First-principles data

We ran HSE06 on Pt2Al (I4/mmm) and found that its electronic density of states near the Fermi level (within about 0.4 eV) is 0.285 states/eV per atom, its Voigt–Reuss–Hill shear modulus is 58.65 GPa, its isotropic Young's modulus in the Voigt–Reuss–Hill (VRH) scheme is 161.4 GPa, its single-crystal elastic constant C11 is 312.9 GPa, its single-crystal elastic constant C12 is 128.6 GPa and its single-crystal elastic constant C13 is 203.1 GPa.
When Mg3ZnSe2Te2 (Pmm2) is calculated with r2SCAN+D4, the electron effective mass m* is 0.21 m₀.
We ran r2SCAN on SiGeS4 (Pc) (2 + 2 superlattice) and found that its bulk modulus is 27 GPa.
When BaSrOTe (P4/nmm) (1 + 1 superlattice) is calculated with r2SCAN, the volume per atom is 30 Å^3/atom.
When cubic SrTiO3 (Pm-3m) is calculated with PET-OMat-S (machine-learned potential), the volume per atom is 12 Å^3/atom. As measured, it has a volume of 11.91 Å³/atom (diffraction).
When D019 Ti3Sn (P63/mmc) is calculated with HSE06 (remark: doubtful: it includes the strain energy of another functional's geometry), the formation enthalpy is -0.3 eV per atom.
We ran MACE-MPA-0 (machine-learned potential) on Sr3CaCu2Sb2 (P-4m2) and found that its volume per atom is 29 Å^3/atom.
We ran HSE06+D3 on a two-dimensional structure of GeP (germanium monophosphide) and found that its CBM depth below vacuum is 4.1 eV.
We ran HSE06 on La2Au8InAg (P-4m2) (2 + 2 superlattice) and found that its formation enthalpy is -0.5 eV per atom.
We ran PBEsol on Ca6SnGeO2 (Pmma) (2 + 2 superlattice) and found that its formation enthalpy is -1.6 eV per atom.
We ran r2SCAN on TiNbIr2SiGe (P-6m2) (2 + 2 superlattice) (remark: doubtful: the cell's symmetry or starting geometry may have kept it from a lower structure) and found that its formation enthalpy is -0.8 eV per atom.
When CsGdSe2 (R-3m) is calculated with PBEsol, the transverse wave speed cT in a polycrystalline solid is 1.935 km s⁻¹ and the ΘD (elastic) is 201.8 K.